Simulation summary

Formula	Space group	Case	Theory	Remark	Result	experiment
AlAsB₅P₅	P3m1, No. 156	-	PET-OMAD-S (machine-learned potential)	-	average volume per atom 13.1 A^3/atom	-
WRuNi2Ge2	P4mm	-	optPBE-vdW	-	density of states within about 0.2 eV of the Fermi energy 0.999 states/eV per atom; spin polarization near EF -17.51 %; maximum spin magnetic moment on a single atom 0.395 μB	-
BaS₄Sn₃	Cmmm, No. 65	-	HSE06 hybrid DFT	-	calculated minimum direct band gap 0.373 eV	-
Cu₂NbRh₂W	Imm2, No. 44	-	r2SCAN meta-GGA	-	mass density 12.00 g/cm³; average distance from each atom to its closest neighbor 2.545 angstrom; unit cell dimension a 4.715 angstrom; b 5.163 angstrom; unit-cell edge length c 6.931 angstrom; mean distance d_avg of the 6 nearest atoms from the Cu site 2.427 angstrom	-
CoK₂Te₂	Ibam, No. 72	spin-unpolarized	BLYP	doubtful: the average over energy may be far from the value at the Fermi level itself, and can even change the other way	density of states within about 0.4 eV of the Fermi energy 1.063 states/eV per atom	-
Cd2Pb4Se3S3	P1	-	PET-OMAD-S (machine-learned potential)	-	E_form -0.52 eV per atom	-
Ag₆AlInMg₈	I4/mmm, No. 139	-	HSE06 hybrid DFT	-	E_form -0.18 eV per atom	-
MgNa₂SnTe₄	I-4, No. 82	-	r2SCAN meta-GGA	doubtful: it relaxed to a cell whose proportions differ from the given one's by over 8%	calculated energy band gap 1.69 eV	-
CPd₃Pu	Pm-3m, No. 221	-	r2SCAN meta-GGA	doubtful	lowest zone-center optical phonon frequency (negative if imaginary) -65.46 cm⁻¹	-
As₄B₂GaIn	Cm, No. 8	at a pressure of 2.5 GPa	DFT (PBEsol)	-	lowest photon energy hν with α ≥ 10 μm⁻¹ 1.962 eV; optical reflectance for 589 nm light 40.57 %; refractive index at 589 nm 4.427; absorption index k at 589 nm 0.587; refractive index at 193 nm 1.330; absorption index k at 193 nm 2.823	-
Ag3BiGa2Se6	I-4	-	SOGGA11	-	calculated energy band gap 1.63 eV	-
Al₃In₂Sb₇Ti₂	R3m, No. 160	-	r2SCAN meta-GGA	-	total magnetic moment per atom 0.16 μB/atom	-
AlO₃Ti	Pnma, No. 62	biaxial ε∥ = +4.5%, (001) plane	r2SCAN meta-GGA	-	unit cell dimension a 5.428 angstrom; b 7.420 angstrom; unit-cell edge length c 4.728 angstrom; mass density 4.285 g/cm³; average distance from each atom to its closest neighbor 1.924 angstrom; shortest Ti nearest-neighbour distance 2.022 angstrom	-
Ir3Cd7	Im-3m	-0.5% biaxial strain in the (111) plane	r2SCAN meta-GGA	-	unit cell dimension a 9.431 angstrom; mass density 10.80 g/cm³; average distance from each atom to its closest neighbor 2.753 angstrom; shortest Ir nearest-neighbour distance 2.722 angstrom; maximum first-shell Ir–neighbour separation r_max 2.811 angstrom; out-of-plane strain ε⊥ for the (111) orientation 0.656 %	-
BiGeScSe₂Y₃	Pm, No. 6	-	HSE06 hybrid DFT	without LO-TO splitting	ω_max(Γ) 228 cm⁻¹	-
HfO₄Zr	Pm, No. 6	-	HSE06 hybrid DFT	-	Debye temperature (elastic) 500.8 K	-
Hf₂NiSi₂	C2/m, No. 12	biaxial ε∥ = +2.4%, (001) plane	DFT-LDA	-	density of states within about 0.2 eV of the Fermi energy 0.479 states/eV per atom	-
SbSe₂	C2/m, No. 12	biaxial ε∥ = +2%, (001) plane	r2SCAN+D3(BJ)	-	average electron effective mass 0.22 m_e	-
Mg₂S₃SeSn₂	R-3m, No. 166	-	r2SCAN meta-GGA	-	average volume per atom 21.8 A^3/atom	-
SrSiOSe2	P212121	-	vdW-DF-cx	-	calculated minimum direct band gap 3.481 eV	-
CuAgCdSiSe2Te2	P1	on the lattice of CuAgCdGeSe2Te2	vdW-DF-C09	-	calculated energy band gap 0.27 eV	-
HfS₅	Cmcm, No. 63	-	mTASK	-	refractive index at 589 nm 2.809; refractive index at 193 nm 2.719; absorption index k at 193 nm 1.183	-
CoMoW	P3m1, No. 156	-	DFT (PBEsol)	-	density of states within about 0.2 eV of the Fermi energy 1.006 states/eV per atom; Fermi velocity averaged over the Fermi surface 3.727 10⁵ m/s; spin polarization near EF 3.63 %; maximum spin magnetic moment on a single atom 0.798 μB	-
Al₈CoMo₂Pt	R3, No. 146	biaxial ε∥ = -3%, (10-10) plane	PET-OMat-S (machine-learned potential)	-	average volume per atom 14.4 A^3/atom	-
Bi₂FeO₆Ru	Cm, No. 8	-	r2SCAN meta-GGA	-	E_form -1.22 eV per atom	-
MgAu2SiSe4	I-42m	-	DFT-LDA	-	E_form -0.28 eV per atom	-
rock-salt SeSn	Fm-3m, No. 225	(111) biaxial strain, ε∥ = +2.25%, ε⊥ = 0	revM06	-	strain energy Es 5.073 meV atom⁻¹; mean in-plane normal stress in the tension-positive convention 2.344 GPa	-
MoSe₄Ti	C2/m, No. 12	-	r2SCAN+rVV10	-	density of states within about 0.2 eV of the Fermi energy 0.580 states/eV per atom	-
WC-type CV	-	-	r2SCAN meta-GGA	-	average volume per atom 9.3 A^3/atom	CV (Fm-3m): volume = 9.14 Å³/atom (diffraction)
CaO₂Zn	Pmmn, No. 59	biaxial ε∥ = -2.4%, (001) plane	rigid-ion Morse (force field)	-	average volume per atom 11.0 A^3/atom	-
B₃Ni₄	Pnma, No. 62	-	r2SCAN meta-GGA	-	maximum first-shell Ni–neighbour separation r_max 2.607 angstrom	-
K2Se5	C2/m	at 4 GPa	PBE0	-	calculated energy band gap 1.94 eV	-